Simulation summary

Formula  Space group  System  measured  Theory  Remark  Result
ZrTe2S  P21/m  on the lattice of TiTe2S  -  r2SCAN+D3(BJ)  -  lowest optical phonon at the zone centre (negative if imaginary) 59.98 cm⁻¹
Ca2O2BrCl  C2/m, no. 12  -  -  DFT-LDA  -  bulk modulus 35 GPa
CBrN  Pmmn, no. 59  pressure: 4 GPa  -  PET-OMat-S+D3(BJ) (machine-learned potential)  -  lowest optical phonon at the zone centre (negative if imaginary) 76.54 cm⁻¹
ScCsO2  P4/nmm, no. 129  -  -  DFT-LDA  -  energy of formation -3.01 eV per atom
CaGeF6  Fm-3m, no. 225  -  -  DFT (PBEsol)  without LO-TO splitting  top optical phonon 648 cm⁻¹
LuHBrI  P63mc, no. 186  -  -  PET-MAD-S 1.6+D3(BJ) (machine-learned potential)  -  bulk modulus 32 GPa
LiRbTeI6  P312, no. 149  -  -  DFT (PBEsol)  -  elastic constant C33 8.15 GPa; elastic constant C44 4.33 GPa; Poisson's ratio (Hill average) 0.322; longitudinal speed of sound in a polycrystal 1.838 km/s; transverse speed of sound in a polycrystal 0.942 km/s; elastic Debye temperature 88.96 K
AlFe4VSi2  R-3m, no. 166  -  -  PET-OMat-S (machine-learned potential)  -  volume 11.0 Å³ per atom
Ga2PSb  C2/m  -  -  PET-OMAD-S (machine-learned potential)  doubtful  energy of formation -0.04 eV per atom
WMoO4  P4/mmm, no. 123  -  -  DFT-LDA  doubtful: it includes the strain energy of another functional's geometry  energy of mixing from MoO2 and WO2 in the Fm-3m structure -7.376 meV/atom
Al2Ru3W  P4/mmm, no. 123  -  -  HSE06 hybrid DFT  -  density of states within about 0.2 eV of the Fermi level 0.283 states/eV per atom; shear modulus (Hill average) 129.9 GPa; Young's modulus (Hill average) 331.9 GPa; elastic constant C11 387.6 GPa; elastic constant C12 175.6 GPa; elastic constant C13 169.2 GPa
Li2ZrO3 (lithium zirconium oxide)  Cmmm, no. 65  -  -  rigid-ion Morse (force field)  without LO-TO splitting  top optical phonon 861 cm⁻¹
Sn2Ge3SeTe4  Imm2  -  -  r2SCAN+rVV10  -  energy of formation -0.13 eV per atom
Al5CoY  P4/mmm, no. 123  fixed ScCoAl5 cell  -  HSE06 hybrid DFT  -  density of states within about 0.2 eV of the Fermi level 0.215 states/eV per atom
Al3InAsSb3  Cm, no. 8  -  -  HSE06 hybrid DFT  -  volume 28.9 Å³ per atom
ZrGeO4 (zirconium orthogermanate)  Cmmm, no. 65  (001) plane strained biaxially by -1.5%  unstrained ZrGeO4 (I41/a): volume = 10.41 Å³/atom (diffraction)  WC  -  volume 10.9 Å³ per atom